Simulation summary

Compound & Symmetry & Method & Remark & Result & experiment \\
\hline
tetragonal Al4 Fe1 Mn3 & P4/mmm & DFT-r2SCAN & - & largest atomic magnetic moment 3.15 μB; saturation magnetization 0.06 T; absolute spin polarisation at the Fermi level 18 %; FM stabilisation energy against the most favourable competing order -40 meV per magnetic atom & - \\
MnO2 & Fd-3m & r²SCAN+U & - & largest atomic magnetic moment 2.70 μB; FM stabilisation energy against the most favourable competing order 5 meV per magnetic atom & MnO2 (rutile, P42/mnm): ordered moment 2.34 μB (for Mn, neutron scattering) \\
hexagonal Al1 N2 Zr4 & P63/mmc & revTPSS & the magnetic order is undecided & largest atomic magnetic moment 0.06 μB; saturation magnetization 0.05 T; absolute spin polarisation at the Fermi level 23 % & - \\
Mg14CdFeSi8O32 & P-1 & r²SCAN+U & the magnetic order is undecided & largest atomic magnetic moment 3.49 μB; saturation magnetization 0.08 T; FM stabilisation energy against the most favourable competing order 0.0 meV per magnetic atom & - \\
tetragonal Mn1 Pt6 W1 & P4/mmm & DFT-r2SCAN & - & largest atomic magnetic moment 4.05 μB; saturation magnetization 0.38 T; absolute spin polarisation at the Fermi level 4 %; FM stabilisation energy against the most favourable competing order 9 meV per magnetic atom & - \\
hexagonal Bi3 Ge3 Y10 & P-62m & r²SCAN+rVV10 & the magnetic order is undecided & largest atomic magnetic moment 0.12 μB; saturation magnetization 0.03 T; absolute spin polarisation at the Fermi level 29 %; FM stabilisation energy against the most favourable competing order 0.0 meV per magnetic atom & - \\
hexagonal Co1 Os1 Ta1 & P63/mmc & DFT-r2SCAN & - & largest atomic magnetic moment 0.53 μB; saturation magnetization 0.00 T; absolute spin polarisation at the Fermi level 0.00 %; FM stabilisation energy against the most favourable competing order -10 meV per magnetic atom & - \\
Zr6ZnN & R-3 & DFT-r2SCAN & the magnetic order is undecided & largest atomic magnetic moment 0.07 μB; saturation magnetization 0.09 T; absolute spin polarisation at the Fermi level 9 %; FM stabilisation energy against the most favourable competing order 3 meV per magnetic atom & - \\